formula  symmetry  system  method  volume per atom [A^3/atom]  measured
Co3AgAl4  P4/mmm, No. 123  -  AM05  12  -
C14H10N2  P21/c, No. 14  -  r²SCAN+D3(BJ)  9  volume 9.51 Å³/atom (296 K, diffraction)
FeCo3Ni3  I4mm  -  r2SCAN  11  -
Sr6Al2O  Fm-3m, No. 225  -  PBEsol  32  -
Nb3VO6  P6322, No. 182  -  PBEsol  11  -
AgNaIn2Te4  I-42m, No. 121  -  PBEsol  35  -
TiCu4Cd  F-43m, No. 216  -  HSE06  14  -
Ni4Cu5Sn3  P3m1, No. 156  -  PET-OMat-S (machine-learned potential)  14  -
Ti4Co3IrBi4  P-43m, No. 215  -  PET-OMat-S (machine-learned potential)  19  -
Zr3Ir  Pm-3n, No. 223  -  MACE-MPA-0 (machine-learned potential)  20  Zr3Ir (I-42m): volume 20.59 Å³/atom (diffraction)
Ge4SPoTe2  Fmm2, No. 42  -  PBEsol  26  -
Mg2NiGaO6  R3, No. 146  (0001) biaxial strain, ε = +1%  r2SCAN  10  -
Ca2TaIr4Si3  P-4m2, No. 115  -  HSE06  17  -
TiW2  P63/mmc, No. 194  -  r²SCAN+SOC  17  -
SnCdZn5O7  R3m, No. 160  -  PBEsol  13  -
BaNiPb2  Cmcm, No. 63  +1% uniaxial deformation along [100]  HSE03  28  -